Simulation summary

When epsilon-indium(II) selenide (P-6m2) is calculated with HSEsol, the theoretical Eg (direct) is 0.957 eV. In the lab, it shows a band gap of 1.31 eV (4 K, near-band-edge photoluminescence peak).